Calculated properties

Crystal, Symmetry, Theory, Result, experimental value
tetragonal BaCoS2, #129, r²SCAN, max. atomic moment 2.20 μ_B; magnetic polarization J 0.00 T; magnitude of the spin polarization at the Fermi level 0.00 %; magnetic energy difference ΔE = E_other − EFM (lowest-energy other order) -120.9 meV per magnetic atom, "ordered moment 3 μB (for Co, roughly, by neutron diffraction, on a powder)"
rhombohedral P2S6Sn, #146, HSE06, calculated Eg (direct) 2.40 eV, -